* Lu$_{4}$CO$_{3}$ (Cmmm): SevenNet-0 (machine-learned potential) ΔH$_{f}$ -2.42 eV atom⁻¹
* Cs3MoO3H3 (R3): GLLB-SC calculated minimum direct energy gap 5.235 eV
* NbFe$_{2}$Ni$_{8}$ (C2/m): DFT-HSE06 (remark: doubtful: it includes the strain energy of another functional's geometry) ΔH$_{f}$ -0.14 eV atom⁻¹
* RhSeSO$_{8}$ (Cm): rev-vdW-DF2 volume per atom 13.7 Å3/atom
* Rb2TeCl4Br2 (I4/mmm), +0.8% uniaxial strain along [110]: DFT-HSE06 calculated E$_{gap}$ 2.99 eV
* MgSn3O4 (P4mm): MACE-MPA-0+D3(BJ) (machine-learned potential) frequency of the lowest Γ-point optical mode (negative values denote imaginary frequencies) 32.97 cm-1
* FePd$_{3}$ (I4/mmm): DFT-PBEsol mean density of states in a window of roughly ±0.2 eV centred on E$_{F}$ 0.751 states/eV per atom, mean Fermi velocity ⟨v$_{F}$⟩ 3.008 10⁵ m/s, spin polarization ratio near the Fermi energy -42.73 %, G$_{Hill}$ 73.01 GPa, Young's modulus (Voigt–Reuss–Hill average) 195.2 GPa, c$_{11}$ 247.4 GPa
* manganese (Mn) (P6$_{3}$/mmc): rev-vdW-DF2+SOC calculated E$_{gap}$ 0.00 eV [expt.: Mn (P4132): band gap = 0 eV (a metal, no gap)]
* beta-mercury sulfide (F$\bar{4}$3m), ε$_{biax}$ = -0.75% in the (001) plane: DFT-HSE06 calculated minimum direct energy gap 0.404 eV [expt.: HgS (F-43m): optical gap = 0.54 eV (film, absorption edge from transmission and reflection)]
* ordered Zr$_{0.75}$Ti$_{0.25}$Bi (P3m1): DFT-HSE06 c$_{33}$ 127.5 GPa, c$_{44}$ 84.70 GPa, isotropic Poisson ratio (VRH) 0.311, longitudinal wave velocity of the polycrystalline aggregate 3.895 km s⁻¹, aggregate shear-wave velocity V$_{S}$ 2.041 km s⁻¹, Debye temperature (elastic) 231.0 K
* ScBiS$_{3}$ (P$\bar{1}$), P$\bar{1}$ ordering, 75% unlike pairs: DFT-PBEsol ΔH$_{f}$ -1.12 eV atom⁻¹
* CdRuNi2C (P4/mmm), +4.5% uniaxial strain along [100]: DFT-PBEsol volume per atom 12.1 Å3/atom
* CuAgSn$_{6}$ (R$\bar{3}$): DFT-r2SCAN mean density of states in a window of roughly ±0.2 eV centred on E$_{F}$ 0.427 states/eV per atom, G$_{Hill}$ 12.95 GPa, Young's modulus (Voigt–Reuss–Hill average) 36.19 GPa, c$_{11}$ 83.38 GPa, c$_{12}$ 55.84 GPa, c$_{13}$ 48.95 GPa
* CaInBr$_{3}$ (Pnma): r2SCAN+rVV10 electron effective mass m* 0.64 m0
* CdMg3S3Se (Amm2): LAK electron effective mass m* 0.25 m0
* CuBGe4N4 (P-43m): PBEsol+DMFT maximum dynamically screened moment of a d shell in the paramagnetic state 0.000 Bohr magnetons, max. instantaneous d moment 0.371 Bohr magnetons